- ZnCu2SiSe4 (space group Pc, monoclinic): HSE06 calculated smallest direct gap 2.07 eV, calculated band-gap energy (incl. SOC) 1.99 eV; vs experiment: band gap 2.22 eV (wurtz-kesterite, direct)
- CuSbSe (space group Pnma, orthorhombic): HSE06 calculated smallest direct gap 0.59 eV, calculated band-gap energy (incl. SOC) 0.32 eV
- Mg6SeS5 (space group C2/m): HSE06 calculated smallest direct gap 3.65 eV, calculated band-gap energy (incl. SOC) 3.50 eV
- cotunnite HfO2 (space group Pnma): HSE06 calculated smallest direct gap 4.98 eV, calculated band-gap energy (incl. SOC) 4.92 eV; vs experiment: HfO2 (monoclinic, P21/c): smallest direct gap 5.61 eV (powder, 300 K, diffuse reflectance); HfO2 (phase not stated): band gap 5.5 eV